DFT results

trigonal PbSi₃Ge₄ in #156 / PET-MAD-S 1.6 (machine-learned potential) / mean atomic volume: 23.9 Å³ per atom
GaS in R-3m, -1.2% biaxial strain in the (0001) plane / SevenNet-0+D3(BJ) (machine-learned potential) / mean atomic volume: 21.2 Å³ per atom [lab value: unstrained GaS (P63/mmc): volume = 21.57 Å³/atom (diffraction)]
monoclinic Bi₄Ti₃O₁₂ in #12 / PET-OMat-S (machine-learned potential) / mean atomic volume: 13.4 Å³ per atom [lab value: Bi4Ti3O12 (Fmmm): volume = 12.97 Å³/atom (diffraction)]
CaIrO3 in Cmcm, -0.5% biaxial strain in the (001) plane / PET-OMat-S (machine-learned potential) / mean atomic volume: 11.6 Å³ per atom [lab value: unstrained CaIrO3 (Cmcm): volume = 11.29 Å³/atom (2 K, diffraction)]
hexagonal Zr₃Si₃N₈ in #174 / PET-OMat-S (machine-learned potential) / mean atomic volume: 13.8 Å³ per atom
monoclinic TiNb₂Mo₅ in #8, under biaxial strain of -1.6% in the (001) plane / MACE-MPA-0 (machine-learned potential) / mean atomic volume: 16.1 Å³ per atom
rhombohedral CoNiAl₃ in #160 / PET-OMat-S (machine-learned potential) / mean atomic volume: 13.6 Å³ per atom
rhombohedral InGa₄PSb₄ in #160 / PET-OMat-S (machine-learned potential) / mean atomic volume: 29.4 Å³ per atom
cubic KTaO₃ in #221, -3% [111] uniaxial strain / PET-OMat-S (machine-learned potential) / mean atomic volume: 12.9 Å³ per atom [lab value: unstrained KTaO3 (Pm-3m): volume = 12.69 Å³/atom (298 K, diffraction)]
InGa3P3As in Cm, -2% biaxial strain in the (001) plane / GFN1-xTB (tight binding) / mean atomic volume: 22.8 Å³ per atom
gaspéite (NiCO₃), antiferromagnetic order between adjacent (0001) planes / DFT-PBE / mean atomic volume: 9.2 Å³ per atom [lab value: NiCO3 (R-3c): volume = 9.05 Å³/atom (diffraction)]
monoclinic GeSiN₂O in #8, -2% [100] uniaxial strain / DFT-PBE / mean atomic volume: 12.9 Å³ per atom